## ZrTiO4 [P21/c]
MACE-MPA-0+D3(BJ) (machine-learned potential) results
E_f: -3.34 eV per atom
expt.: ZrTiO4 (Pbcn): formation enthalpy = -3.4964 eV/atom (298 K)

## Fe2Se3O9 [P6_3/m], +3% strain along [0001], no Poisson relaxation
DFT (r2SCAN) results
remark: not the ground state
average nearest-neighbor distance: 1.739 angstrom
smallest first-neighbour distance of selenium: 1.698 angstrom
maximum first-shell Se–neighbour separation r_max: 1.736 angstrom

## MnTiBa2O6 [P4/mmm]
DFT-PBEsol results
remark: not the ground state
maximum local spin moment: 2.647 Bohr magnetons

## Ag
SevenNet-l3i5 (machine-learned potential) results
longitudinal sound speed in the polycrystalline material: 3.508 km/s
S-wave velocity of the polycrystalline material: 1.476 km/s
Debye temperature (elastic): 189.4 K
expt.: longitudinal speed of sound = 3600 m/s (typical value), transverse speed of sound = 1.61 km/s (polycrystal, 295 K), Debye temperature = 225 K (fcc)